Simulation summary

crystal & symmetry & case & method & remark & result & expt. \\
\hline
MgHg$_6$Se$_5$Te$_2$ & R3m, No. 160 & - & DFT-PBEsol & - & formation enthalpy -0.29 eV atom⁻¹ & - \\
K$_3$ScCl$_6$ & R$\bar{3}$, No. 148 & +0.8% strain applied along the [0001] axis & MACE-MPA-0 (machine-learned potential) & - & elastic strain energy 0.109 meV/atom; uniaxial normal stress (compression negative) 0.137 GPa & - \\
RhAg2 & I4/mmm & - & HSEsol & - & calculated band gap 0.00 eV & - \\
CdZn4S3Se2 & R3m & - & DFT-PBEsol & doubtful & static dielectric constant κ 9.8 & - \\
ZrTiGe$_2$O$_8$ & Immm, No. 71 & - & DD-RSH-CAM+SOC & - & calculated minimum vertical band gap 4.319 eV & - \\
HfTa2Pt2S10 & C2/m & - & DFT (LDA) & doubtful: it includes the strain energy of another functional's geometry & formation enthalpy -0.98 eV atom⁻¹ & - \\
V$_2$Mn$_3$Al & Cmmm, No. 65 & +1.6% strain along [100], no Poisson relaxation & r2SCAN+rVV10 & doubtful & density of electronic states g(E) within roughly 0.2 eV on either side of the Fermi level 0.345 states/eV per atom; degree of spin polarisation around E$_F$ 48.01 %; highest spin magnetic moment among all atomic sites 3.193 μ_B & - \\
silicon (Si) & C2/m, No. 12 & +4.5% biaxial strain parallel to (001), zero out-of-plane strain & B3LYP & - & calculated minimum vertical band gap 1.448 eV & unstrained Si (Fd-3m): smallest direct gap = 3.4 eV (300 K) \\
Ag$_5$Sn & P$\bar{6}$2m, No. 189 & +2% equibiaxial strain in (0001) & TM & - & density of electronic states g(E) within roughly 0.2 eV on either side of the Fermi level 0.338 states/eV per atom & - \\
MnPd2PtO6 & Cmmm & - & DFT-r2SCAN & - & maximum first-shell bond length around oxygen 2.139 Å & - \\
strontium orthogermanate (Sr$_2$GeO$_4$) & I4/mmm, No. 139 & - & DFT-r2SCAN & - & formation enthalpy -2.71 eV atom⁻¹ & - \\
HgZn$_3$S$_2$Se$_2$ & Pmm2, No. 25 & - & DFT-PBEsol & - & calculated minimum vertical band gap 0.655 eV & - \\
Cd5S2Se2Te & R3m & - & DFT-PBEsol & without LO-TO splitting & highest-frequency Γ mode without LO–TO splitting 240 1/cm & - \\
V$_2$MoCr & F$\bar{4}$3m, No. 216 & -1.5% equibiaxial strain in (001) & DFT-r2SCAN & - & density of electronic states g(E) within roughly 0.2 eV on either side of the Fermi level 0.859 states/eV per atom; Fermi velocity averaged over the Fermi surface 4.996 10⁵ m/s; elastic strain energy 7.335 meV/atom; average of the two in-plane principal stresses (tension taken as positive) -6.413 GPa & - \\
rhombohedral LaAlO3 & R-3c & - & DFT-PBEsol & - & lowest ω$_{opt}$(Γ) (< 0 if imaginary) 27.67 1/cm; Tr(κ$_L$)/3 at room temperature 8.210 W/(m·K); in-plane (⊥ c) lattice thermal conductivity at room temperature 7.460 W/(m·K); c-axis lattice thermal conductivity at room temperature 9.712 W/(m·K); isotropic average of the lattice thermal conductivity tensor at room temperature in the absence of isotopic disorder 8.218 W/(m·K) & thermal conductivity = 11.5 W/(m K) (295 K, dc heated bar), thermal conductivity = 0.32 W/(cm K) (single crystal, substrate at superconducting YBCO bolometer operating temperature) \\
PtRhCuAl3 & Pmm2 & - & PET-OMAD-S (machine-learned potential) & - & atomic volume 16.0 Å³/atom & - \\
MgTiPt$_6$ & P4/mmm, No. 123 & - & EAM (force field) & - & shear modulus (VRH average) 44.74 GPa; E$_{VRH}$ 125.1 GPa; stiffness matrix element C11 245.9 GPa; stiffness matrix element C12 188.7 GPa; stiffness matrix element C13 182.9 GPa; stiffness matrix element C33 237.3 GPa & - \\
ordered InAs$_{0.8}$Sb$_{0.2}$ & I$\bar{4}$, No. 82 & - & revM06 & - & calculated band gap 1.56 eV & - \\
VPdS$_2$ & P$\bar{6}$m2, No. 187 & - & DFT-r2SCAN & - & density of electronic states g(E) within roughly 0.2 eV on either side of the Fermi level 0.590 states/eV per atom; Fermi velocity averaged over the Fermi surface 2.991 10⁵ m/s; unscreened plasma energy averaged over polarisation directions 3.226 eV; in-plane Drude plasma frequency 3.491 eV; intraband plasma energy for polarisation parallel to the c axis 2.614 eV; (ρλ)_avg over directions 17.04 10⁻¹⁶ Ω m² & - \\
TaNbWCu & P4mm, No. 99 & - & DFT-r2SCAN & - & calculated band gap 0.00 eV & - \\
CaCd$_2$O$_3$ & P$\bar{3}$m1, No. 164 & - & WC & - & formation enthalpy -1.73 eV atom⁻¹ & - \\
KHfO$_3$ & C2/m, No. 12 & - & r2SCAN-L & - & calculated minimum vertical band gap 3.646 eV & - \\
Al$_2$Pd$_3$Zn & P4/mmm, No. 123 & - & r2SCAN+SOC & - & density of electronic states g(E) within roughly 0.2 eV on either side of the Fermi level 0.318 states/eV per atom & - \\
LiIO3 & Pmn21 & - & DFT-PBEsol & - & hole conductivity effective mass (directional harmonic mean) 1.634 m₀; median energy of optical excitations 6.445 eV & - \\